Simulation summary

| formula | space group | system | theory | result | lab value |
|---|---|---|---|---|---|
| sodium titanium disulfide | P-3m1 | external pressure of 5 GPa | SCAN+rVV10 | volume 16.8 Å³ per atom | NaTiS2 (R-3m) at ambient pressure: volume 17.87 Å³/atom (diffraction) |
| Al3 Ga2 In1 N6 | P1 | - | PET-OMAD-S (machine-learned potential) | formation energy -0.92 eV per atom | - |
| Au1 Hg5 | P21/m | - | GAM | density of states within about 0.4 eV of the Fermi level 0.307 states/eV per atom | - |
| NaBi2S3F | P21/m | - | B3PW91 | onset of strong absorption (10 per μm) 3.287 eV; reflectance at 589 nm 26.19 %; refractive index at 589 nm 3.097; extinction coefficient at 589 nm 0.000; refractive index at 193 nm 1.402; extinction coefficient at 193 nm 2.477 | - |
| WPd4 | R-3m | - | DFT-PBEsol | elastic constant C33 396.9 GPa; elastic constant C44 68.68 GPa; Poisson's ratio (Hill average) 0.395; longitudinal speed of sound in a polycrystal 4.612 km/s; transverse speed of sound in a polycrystal 1.919 km/s; elastic Debye temperature 263.6 K | - |
| B4 Co1 Ni7 | Amm2 | [001] axis strained uniaxially by +2% | DFT-PBEsol | density of states within about 0.4 eV of the Fermi level 0.740 states/eV per atom; spin polarisation near the Fermi level -5.86 %; largest spin moment on one atom 0.403 μB; energy relative to the unstrained cell 3.762 meV/atom; uniaxial stress, positive in tension 6.948 GPa | - |
| Cd2 Ge1 N4 Si1 | I-42m | biaxially strained by -1.5% in the (001) plane | MS-B86bl | hole mass (harmonic mean over directions) 1.358 m_e | - |
| Al4 Ir1 Rh3 | P4/mmm | external pressure of 5 GPa | DFT-PBEsol | volume 12.9 Å³ per atom | - |